α-dimagnesium tricarbide, pressurized to 3 GPa by r2SCAN+rVV10 -> median optical transition energy 5.151 eV
HgCd4Te5 [Cm], in the HgZn4Te5 lattice by DFT (LDA) -> calculated energy gap 0.83 eV [experiment: unstrained HgCd4Te5 (alloy, F-43m): band gap = 1.05 eV (300 K, optical transmission)]
Ta2IrNi8 [C2/m] by PET-OMat-S (machine-learned potential) -> heat of formation -0.27 eV/atom
wolframite-type ScTaO4 [P2/c], -1.2% uniaxial strain along [010] by GW (G0W0@HSE06) -> calculated smallest direct gap 6.500 eV
BaMnSb2 [P4/nmm], in the SrMnSb2 lattice by DFT-HSE06 -> calculated energy gap 0.00 eV
Mg2Hg4Se4TeS [Cm] by DFT-HSE06 -> CBM effective mass 0.09 m_0
Cd5HgS4Se2 [P3m1] by SCAN+rVV10 -> average volume per atom 26.2 Å³ per atom
CrCo2 [Pnma] by MACE-MPA-0 (machine-learned potential) -> heat of formation 0.05 eV/atom
KPuCO5 [P63/mmc] by mBEEF (remark: doubtful: it includes the strain energy of another functional's geometry) -> heat of formation -2.53 eV/atom
Al3BNP3 [Cm], (010) plane strained biaxially by +1% by DFT-PBEsol -> ΔE vs. the undeformed cell 2.163 meV atom⁻¹, average in-plane normal stress (+ tensile, − compressive) 2.310 GPa
Nb4O5 [I4/m] by MACE-MPA-0 (machine-learned potential) -> heat of formation -2.05 eV/atom
Rb3Cs3Cd6AsP5 [P31m], uniaxial strain ∥ [1-100]: -0.75% by DFT-r2SCAN -> average volume per atom 31.7 Å³ per atom
Eu2H3Cl [P-3m1] by SevenNet-l3i5 (machine-learned potential) -> heat of formation -1.05 eV/atom
HfTi2Al2N5 [R-3m] by BEEF-vdW -> DOS within ~0.2 eV of EF 0.273 states/eV per atom
MnCuNi2Al4 [P4/mmm] by DFT-r2SCAN -> DOS within ~0.2 eV of EF 0.317 states/eV per atom, spin polarisation in the vicinity of the Fermi level 1.72 %, maximum spin magnetic moment on a single atom 2.990 μB
ZrTi5C4 [P3m1] by DFT (LDA) -> calculated energy gap 0.00 eV
Ni4ZnGaN2 [P-6m2] by PET-OMat-S (machine-learned potential) -> heat of formation 0.15 eV/atom
CsMnFeO6 [P-31m], on the lattice of CsMnOsO6 by DFT-PBEsol -> DOS within ~0.4 eV of EF 0.469 states/eV per atom, spin polarisation in the vicinity of the Fermi level 27.96 %, maximum spin magnetic moment on a single atom 1.462 μB
ZnSiO3 [R32] by DFT-r2SCAN -> CBM effective mass 0.34 m_0
InGa4P3Sb2 [Imm2], uniaxial strain ∥ [001]: -0.8% by DFT-HSE06 -> calculated energy gap 0.79 eV
FrCsNaSb [P-3m1] by DFT-HSE06 -> elastic stiffness c33 8.39 GPa, elastic stiffness c44 7.48 GPa, Hill-averaged Poisson ratio 0.241, longitudinal sound velocity vl (polycrystalline) 2.008 km s⁻¹, transverse sound velocity vt of the polycrystalline aggregate 1.174 km s⁻¹, Debye temperature ΘD from the average sound velocity 106.7 K
Nb4Mo3Ir2 [P-3m1] by r2SCAN+rVV10 -> DOS within ~0.2 eV of EF 0.824 states/eV per atom
Cd3HgZn4Te8 [R3m] by PET-OMat-S (machine-learned potential) -> average volume per atom 33.0 Å³ per atom
Ti4NiAg [P4/mmm], (110) plane strained biaxially by +1% by DFT-r2SCAN -> DOS within ~0.2 eV of EF 0.682 states/eV per atom, ΔE vs. the undeformed cell 1.430 meV atom⁻¹, average in-plane normal stress (+ tensile, − compressive) 1.450 GPa